First-principles data

At the vdW-DF-cx level, monoclinic Fe$_5$Mo [C2/m, No. 12] (in the MoCr$_5$ lattice) shows a computed band gap E$_g$ of 0.00 eV.
At the DFT-r2SCAN level, Nb2MoPt [P4/mmm] shows a volume per atom of 16.7 A^3/atom.
At the DFT-PBEsol level, wurtzite BeO [P63mc] (-2% biaxial strain in the (10-10) plane) shows a ΔE vs. the undeformed cell of 9.084 meV per atom and a half-trace of the in-plane stress tensor (compression negative) of -10.43 GPa.
According to MACE-MPA-0 (machine-learned potential), tetragonal CsNaO$_4$Os [I$\bar{4}$, No. 82] has a VRH shear modulus G of 4.66 GPa, an isotropic Young's modulus in the Voigt–Reuss–Hill (VRH) scheme of 12.78 GPa, a stiffness matrix element C11 of 32.70 GPa, a stiffness matrix element C12 of 9.45 GPa, a stiffness matrix element C13 of 11.38 GPa and a stiffness matrix element C33 of 21.93 GPa.
According to r²SCAN+D3(BJ), HgB2C8N8 [P-3m1] has a volume per atom of 16.4 A^3/atom.
At the DFT (LDA) level, tetragonal AuBiOSe [P4/nmm, No. 129] shows a volume per atom of 18.1 A^3/atom.
According to r²SCAN+D3(BJ), CaAg2Se4 [I41/a] has a density of electronic states g(E) within roughly 0.4 eV on either side of the Fermi level of 0.286 states/eV per atom.
According to DFT-r2SCAN, monoclinic CdS$_3$TeZn$_3$ [Cm, No. 8] (under uniaxial strain of +1.5% in the [100] direction) has a ΔE vs. the undeformed cell of 1.107 meV per atom and a stress along the uniaxial loading direction (positive for tension) of 1.034 GPa.
According to DFT-PBEsol, cubic ordered Ge$_{2.5}$Si$_{0.5}$N$_4$ [F$\bar{4}$3m, No. 216] ((111) in-plane biaxial strain of -0.75%) has a ΔE vs. the undeformed cell of 2.157 meV per atom and a half-trace of the in-plane stress tensor (compression negative) of -4.835 GPa.
At the DFT-PBEsol level, tetragonal Ge$_2$Ru$_3$Ta [P4/mmm, No. 123] (under uniaxial strain of -0.8% in the [001] direction) (remark: doubtful) shows a ΔE vs. the undeformed cell of 0.642 meV per atom.
According to DFT-PBEsol, Zr2TiGa [P4/mmm] has a lowest zone-center optical phonon frequency (negative if imaginary) of 151.4 cm-1, a ρ$_{ph}$(300 K) in the ab plane of 32.96 μΩ-cm, a phonon-limited electrical resistivity ρ$_c$ at 300 K of 39.62 μΩ-cm, an electron-phonon coupling parameter of 0.455 and a conduction-electron mean free path at 300 K of 3.836 nm.
According to DFT-r2SCAN, orthorhombic LaTaO$_4$ (lanthanum tantalate) [Cmc2$_1$, No. 36] (uniaxial ε_[010] = +2%, ε$_⊥$ = 0) has a lowest zone-center optical phonon frequency (negative if imaginary) of 54.53 cm-1, a direction-averaged optical dielectric constant of 4.660 and a n$_{avg}$ (long-wavelength limit, mean over directions) of 2.159. When unstrained LaTaO4 (monoclinic P21/c) is measured, the electronic permittivity is 4.63 (ceramic, 300 K, infrared reflectivity fit).
According to DFT-PBEsol, rhombohedral Cd$_5$Mg$_2$Se$_7$ [R3m, No. 160] (remark: without LO-TO splitting) has a highest phonon wavenumber at q = 0 (without LO–TO splitting) of 307 cm-1.
At the DFT-HSE06 level, orthorhombic Nb$_3$Pd [Cmmm, No. 65] shows a computed band gap E$_g$ of 0.00 eV.
According to DFT-HSE06, rhombohedral AuC$_4$N$_4$Na$_3$ [R3c, No. 161] has a volume per atom of 16.9 A^3/atom.
According to DFT-PBEsol, triclinic Bi$_2$In$_2$O$_3$S$_3$ [P1, No. 1] has a formation energy of -0.84 eV per atom.
According to r²SCAN+D3(BJ), γ-silicon nitride [Fd$\bar{3}$m, No. 227] (+1.8% [001]/[110] shear strain) has a total (electronic + ionic) dielectric constant of 11.9. In experiments on unstrained Si3N4 (amorphous), the static permittivity is 7.5.
At the PBEsol+DMFT level, cubic AlCo$_3$ [Fm$\bar{3}$m, No. 225] shows a maximum long-time d-shell magnetic moment in the paramagnetic phase of 1.584 μB, a largest instantaneous d-shell moment m$_{inst}$ of 1.865 μB and a mass enhancement m*/m of 5.106.
According to v2-sregTM, trigonal CoO$_2$Se$_2$Sr$_2$Zn [P3m1, No. 156] (under uniaxial strain of -1% in the [11$\bar{2}$0] direction) (remark: not the ground state) has a magnetic moment per atom of 0.37 μB/atom.
According to DFT-HSE06, Ba4Zr3PbO12 [Im-3m] (-1.6% uniaxial strain along [111]) has a computed minimum direct band gap of 4.120 eV, a ΔE vs. the undeformed cell of 2.665 meV per atom and a stress along the uniaxial loading direction (positive for tension) of -3.593 GPa.
At the DFT-PBEsol level, PbCdSn2Te3Se [Pmmm] shows a VRH shear modulus G of 24.06 GPa, an isotropic Young's modulus in the Voigt–Reuss–Hill (VRH) scheme of 62.16 GPa, a max. Γ phonon freq. (computed cell) of 118.7 cm-1, a ν$_H$ of 0.292, a longitudinal sound velocity v$_l$ (polycrystalline) of 3.378 km s⁻¹ and a polycrystalline transverse sound velocity of 1.831 km s⁻¹.
At the DFT-r2SCAN level, Mg2SnTe3 [P-3m1] shows a formation energy of -0.72 eV per atom.
According to DFT-PBEsol, tetragonal PdTa [P4/nmm, No. 129] has a (ρλ)_ab of 9.697 10⁻¹⁶ Ω m² and a ρλ product along [001] of 18.29 10⁻¹⁶ Ω m².
According to MACE-MPA-0 (machine-learned potential), hexagonal Hf$_3$N$_4$Nb [P$\bar{6}$m2, No. 187] has a formation energy of -1.62 eV per atom.
At the PBE0 level, 2H-aluminum nitride (-2.25% biaxial strain parallel to (11$\bar{2}$0), zero out-of-plane strain) shows a computed band gap E$_g$ of 6.71 eV. Experimentally, unstrained AlN (2H, P63mc) has a band gap of 6.2 eV (300 K).
At the DFT-PBEsol level, tetragonal Na$_2$Rb$_2$SeTe [P4mm, No. 99] shows a total (electronic + ionic) dielectric constant of 8.9.
At the PBE0 level, triclinic Br$_2$ClSc [P1, No. 1] shows a computed minimum direct band gap of 5.288 eV.
According to PBEsol+SOC, tetragonal AlCo$_3$Ti$_2$ [P4/mmm, No. 123] has a density of electronic states g(E) within roughly 0.2 eV on either side of the Fermi level of 0.772 states/eV per atom, a maximum atom-resolved spin moment of 0.875 μB and a largest orbital moment magnitude on any atom of 0.028 μB.
According to r²SCAN+SOC, orthorhombic ordered Ta$_{0.5}$Nb$_{0.5}$N [Fmmm, No. 69] (remark: doubtful: the cell and its end members may not have kept one structure) has a ΔE$_{mix}$ vs. Pm$\bar{3}$m NbN and Pm$\bar{3}$m TaN of -4.196 meV per atom.
According to HISS+SOC, In7N3Sb4 [R3] (at 6 GPa) has a volume per atom of 22.4 A^3/atom.
At the r²SCAN+D3(BJ) level, orthorhombic SiS (silicon monosulfide) [Cmc2$_1$, No. 36] ((010) in-plane biaxial strain of +2%) shows a volume per atom of 22.5 A^3/atom.
At the PET-OMAD-S (machine-learned potential) level, tetragonal Cd$_3$Pt [P4/mmm, No. 123] shows a bulk modulus K of 88 GPa.